Calculated properties

rock-salt yttrium bismuthide
functional: PET-OMat-S (machine-learned potential)
bulk modulus K: 51 GPa

GaAlPSb (P3m1)
functional: PBE
Hill shear modulus: 36.16 GPa
Hill Young's modulus EH: 90.37 GPa
stiffness matrix element C11: 114.5 GPa
stiffness matrix element C12: 38.10 GPa
stiffness matrix element C13: 26.22 GPa

magnesium germanium nitride (R3m), under an applied pressure of 15 GPa
functional: PBE
V/N: 11.2 Å^3/atom

La₂MnFeO₆ (Fm-3m)
functional: PBEsol
electronic density of states near the Fermi level (within about 0.2 eV): 0.249 states/eV per atom
degree of spin polarisation around EF: -98.03 %
largest single-site spin moment (m_max): 3.366 μ_B

B₂NP (R3m)
functional: PBE
bulk modulus K: 213 GPa

germanium selenide, two-dimensional structure
functional: PBEsol
calculated direct gap Eg,dir: 0.865 eV

CrMnSe₂ (P-3m1), under an applied pressure of 5 GPa
functional: LDA
remark: not the ground state
V/N: 15.9 Å^3/atom

Lu₉V₁₀Ge₁₀ (Immm)
functional: PBE
calculated E_CBM − E_VBM over the mesh k-points only (may exceed the true Eg, taken as 0 if below 0.1 eV): 0.00 eV

ZrNBr (Pmmn)
functional: MACE-MPA-0+D3(BJ) (machine-learned potential)
V/N: 21.1 Å^3/atom
expt.: volume = 21.37 Å³/atom (diffraction)

GaBAs₂ (R3m), under an applied pressure of 3 GPa
functional: PBE
a-axis length: 3.690 Å
lattice parameter c: 18.50 Å
theoretical density: 5.261 g/cm3
average nearest-neighbor distance ⟨dNN⟩: 2.178 Å
shortest B–neighbor distance in the first coordination shell: 2.064 Å
longest B–neighbour distance in the first coordination sphere: 2.223 Å

LuScTa2O8 (P2)
functional: r2SCAN
theoretical density: 8.103 g/cm3
average nearest-neighbor distance ⟨dNN⟩: 1.966 Å
a-axis length: 4.919 Å
cell length b: 5.714 Å
lattice parameter c: 5.180 Å
∠(a, c) of the conventional cell: 92.49 °

MgZnSe₂ (P3m1), P3m1 ordered phase, 38% dissimilar pairs
functional: HSE06@PBE
calculated bandgap energy: 2.81 eV